Computed values

Compound & Symmetry & Case & observed & Theory & Remark & Result \\
\hline
monoclinic CdHg₂Zn₃O₆ & Cm, #8 & under biaxial strain of -1.5% in the (100) plane & - & PBEsol & - & energy relative to the unstrained structure 2.194 meV per atom; average in-plane stress (σxx + σyy)/2 (tensile > 0) -1.536 GPa \\
In2Ga3N5 & R3m & - & - & r²SCAN & - & atomic volume 13 A^3/atom \\
cubic W₃ReO₁₂ & Im-3m, #229 & - & - & PET-OMAD-S (machine-learned potential) & - & polycrystalline shear modulus in the Voigt-Reuss-Hill approximation 124.7 GPa; Hill Young's modulus EH 318.5 GPa; Hill-averaged Poisson ratio 0.277; polycrystalline longitudinal elastic wave velocity vl 7.556 km s⁻¹; vt (polycrystal) 4.199 km s⁻¹; θD from the mean sound velocity 582.8 K \\
cubic indium nitride & F-43m, #216 & - & InN (F-43m): highest zone-centre phonon = 457 cm⁻¹ (film, Raman scattering) & PBE & without LO-TO splitting & top zone-centre optical mode 436 1/cm \\
orthorhombic vanadium(III) oxychloride & Pmmn, #59 & - & a = 3.3, b = 3.78, c = 7.91 Å (diffraction, on the paper's own axes), density = 3.45 g/cm³ (TiOCl type, single crystal, calculated from lattice constants, X-ray) & r2SCAN+D3(BJ) & - & unit-cell parameter a 3.321 angstrom; b 3.750 angstrom; c-axis lattice parameter 7.856 angstrom; ρ 3.477 g/cm3; average nearest-neighbour interatomic distance 2.097 angstrom; minimum first-shell distance around Cl 2.367 angstrom \\
rock-salt lithium bromide & - & - & density = 3.464 g/cm³ (NaCl structure), a = 5.49 Å (NaCl structure, x-ray diffraction) & PBEsol & - & ρ 3.643 g/cm3; average nearest-neighbour interatomic distance 2.705 angstrom; unit-cell parameter a 5.410 angstrom; mean Br-site bond distance (CN = 6) 2.705 angstrom \\
monoclinic Cr3Se4 & C2/m & - & - & LDA & - & total magnetic moment per atom 1.4 Bohr magnetons per atom \\
monoclinic GeSi₈C₃ & Cm, #8 & +1% axial strain in the [001] direction & - & rev-vdW-DF2 & - & N(E) within ~0.4 eV of EF 0.115 states/eV per atom \\
monoclinic Pb₂SSe & P2/m, #10 & under biaxial strain of +2% in the (010) plane & unstrained PbS0.5Se0.5 (alloy, Fm-3m): band gap = 0.33 eV (300 K) & PBEsol & doubtful: the gap is so narrow that the bands may be crossed or inverted & computed electronic band gap 0.1 eV \\
rock-salt HfC & Fm-3m & -3% biaxial strain in the (001) plane, other dimensions held & - & PBE & - & average nearest-neighbour interatomic distance 2.256 angstrom; minimum first-shell distance around C 2.256 angstrom; longest C–neighbour distance in the first coordination sphere 2.326 angstrom \\
TiGePTe₂ & - & two-dimensional structure, biaxial strain ε∥ = +1% & - & PBEsol+SOC & - & N(E) within ~0.2 eV of EF 0.452 states/eV per atom \\
trigonal Sc₂Ge₂Te₅ & P-3m1, #164 & under biaxial strain of +1.5% in the (0001) plane & - & rev-vdW-DF2 & - & unit-cell parameter a 4.232 angstrom; c-axis lattice parameter 16.88 angstrom; ρ 5.539 g/cm3; average nearest-neighbour interatomic distance 2.931 angstrom; minimum first-shell distance around Te 2.855 angstrom; longest Te–neighbour distance in the first coordination sphere 3.081 angstrom \\
tetragonal HfSi₂Ge₃ & I-4m2, #119 & - & - & PBEsol & - & ρ 5.353 g/cm3; average nearest-neighbour interatomic distance 2.443 angstrom; unit-cell parameter a 3.967 angstrom; c-axis lattice parameter 17.84 angstrom; mean Hf-site bond distance (CN = 4) 2.626 angstrom \\
GaBi & P4/nmm & - & - & PBEsol & - & ρ 8.995 g/cm3; average nearest-neighbour interatomic distance 2.932 angstrom; unit-cell parameter a 4.652 angstrom; c-axis lattice parameter 4.755 angstrom; mean Ga-site bond distance (CN = 12) 3.331 angstrom \\
hexagonal dimanganese phosphide & P-62m, #189 & spin-paired calculation & - & PBE & doubtful: it includes the strain energy of another functional's geometry & energy referenced to the solution from a ferromagnetic initial guess 147.8 meV per Mn atom \\
monoclinic rubidium fluorosulfite & P2₁/m, #11 & under biaxial strain of +1% in the (001) plane & - & mBJ & doubtful & average electron effective mass 2.01 m_e \\